{"compound": "Tl3Nb4O8", "space_group": "P-6m2", "method": "r2SCAN", "mean atomic volume [Å^3/atom]": 14.9}
{"compound": "perovskite TiCdO3", "space_group": "Pnma, orthorhombic", "method": "r2SCANh", "mean atomic volume [Å^3/atom]": 10.9, "experiment": "TiCdO3 (Pna21): volume 11.03 Å³/atom (diffraction)"}